Computed values

## tetragonal silver indium telluride (AgInTe2) in P-4m2, at 0.5 GPa
DFT-PBE results
remark: without LO-TO splitting
ω_max(Γ): 167 cm-1
experimental value: AgInTe2 (I-42d) at ambient pressure: highest zone-centre phonon 168 cm⁻¹ (far-infrared reflectivity)

## hexagonal GaTe in P63/mmc
PBEsol+D3(BJ) results
atomic volume: 28.1 Å3/atom
experimental value: GaTe (C2/m): volume 29.94 Å³/atom (diffraction)

## Ba3SrTa2O9 in P-3m1, +2% biaxial strain in the (11-20) plane
HSE06@PBE results
theoretical lowest direct bandgap: 5.221 eV

## hexagonal C2 Si1 Ti1 in P6_3mc, +1.6% isotropic strain within the (11-20) plane
GW (G0W0 from PBE) results
theoretical lowest direct bandgap: 1.691 eV

## tetragonal Al2 Ga1 Sb3 in I-4m2, under uniaxial strain of -0.5% in the [001] direction
DFT-PBE results
atomic volume: 30.3 Å3/atom

## monoclinic ordered In0.5Ga1.5O3 in Cm, +0.5% isotropic strain within the (001) plane
DFT-PBE results
atomic volume: 12.0 Å3/atom

## trigonal Al1 Cu2 O4 Sc1 in P312
DFT-PBE results
me*: 0.66 m_e

## tetragonal Pb4 S3 Sn1 Te2 in I4mm, under uniaxial strain of -1% in the [110] direction
DFT (LDA) results
mean transverse strain ε_trans: 0.099 %